Calculated properties

| formula | symmetry | method | volume [Å³/atom] | expt. |
|---|---|---|---|---|
| B27-titanium monoboride | - | DFT-PBEsol | 10.4 | volume 10.67 Å³/atom (diffraction) |
| Ga₂AlAsSb₂ | Cm | MS2 | 26.8 | - |
| ordered In₀.₅Al₀.₅As₀.₂₅Sb₀.₇₅ | Amm2 | LAK | 32.0 | - |
| Rb₂CdI₂Cl₂ | I4/mmm | PET-MAD-S 1.6 (machine-learned potential) | 36.3 | - |